Simulation summary

- Nb2WSi3C6 (No. 156): r²SCAN lattice constant a 3.190 Å, unit-cell parameter c 16.43 Å, ρ 6.034 g/cc, average nearest-neighbor distance 1.946 Å, distance from carbon to the closest atom in its first coordination shell 1.892 Å, d_max from C to its first coordination shell 2.162 Å
- In4NP2As (No. 6), biaxially strained by -2% in the (100) plane: r²SCAN lattice constant a 6.689 Å, b-axis length 3.948 Å, unit-cell parameter c 6.897 Å, ρ 5.563 g/cc, average nearest-neighbor distance 2.358 Å, distance from arsenic to the closest atom in its first coordination shell 2.588 Å
- keatite (SiO2) (No. 96), -0.75% strain applied along the [001] axis: GGA-PBEsol lattice constant a 7.545 Å, unit-cell parameter c 9.025 Å, ρ 2.330 g/cc, average nearest-neighbor distance 1.615 Å, distance from oxygen to the closest atom in its first coordination shell 1.612 Å, d_max from O to its first coordination shell 1.622 Å; vs observed: unstrained SiO2 (keatite, tetragonal, P41212): a = 7.456, c = 8.604 Å; unstrained SiO2 (phase not stated): density 2.65 g/cm³ (crystalline)
- AlIn2N3 (No. 36): GGA-PBEsol lattice constant a 10.19 Å, b-axis length 5.864 Å, unit-cell parameter c 5.446 Å, ρ 6.095 g/cc, average nearest-neighbor distance 1.981 Å
- Fe2CoAl2Ga2 (No. 69), biaxially strained by -3% in the (001) plane: r²SCAN lattice constant a 5.517 Å, b-axis length 7.675 Å, unit-cell parameter c 8.094 Å, ρ 7.054 g/cc, average nearest-neighbor distance 2.363 Å, distance from iron to the closest atom in its first coordination shell 2.363 Å
- NdAlH6 (No. 166): GGA-PBEsol (remark: not the ground state) lattice constant a 6.258 Å, unit-cell parameter c 6.068 Å, ρ 4.291 g/cc, average nearest-neighbor distance 1.802 Å; vs observed: a = 6.385, c = 6.174 Å (powder, diffraction refinement)
- Cu2CrSe4 (No. 42): rev-vdW-DF2 lattice constant a 7.634 Å, b-axis length 7.637 Å, unit-cell parameter c 10.47 Å, ρ 5.385 g/cc, average nearest-neighbor distance 2.310 Å
- Ti8Co7Ir (No. 139), at 16 GPa: r²SCAN lattice constant a 8.283 Å, unit-cell parameter c 5.850 Å, ρ 8.173 g/cc, average nearest-neighbor distance 2.511 Å, distance from titanium to the closest atom in its first coordination shell 2.498 Å, d_max from Ti to its first coordination shell 2.975 Å
- MgAgCl3 (No. 148): r²SCAN lattice constant a 6.510 Å, unit-cell parameter c 18.14 Å, ρ 3.570 g/cc, average nearest-neighbor distance 2.521 Å, shortest Ag nearest-neighbor distance 2.628 Å
- Ba3NiO4 (R-3c), +2% uniaxial strain along [0001]: r²SCAN lattice constant a 7.788 Å, unit-cell parameter c 17.00 Å, ρ 5.964 g/cc, average nearest-neighbor distance 2.275 Å, distance from barium to the closest atom in its first coordination shell 2.728 Å, d_max from Ba to its first coordination shell 2.924 Å
- Co2Pt4Ni3 (No. 12): GGA-PBEsol lattice constant a 13.53 Å, b-axis length 2.654 Å, unit-cell parameter c 7.067 Å, ρ 15.59 g/cc, average nearest-neighbor distance 2.509 Å, conventional-cell β 115.6 degrees
- Mn2FeGe (No. 123): GGA-PBEsol lattice constant a 3.627 Å, unit-cell parameter c 3.539 Å, ρ 8.503 g/cc, average nearest-neighbor distance 2.534 Å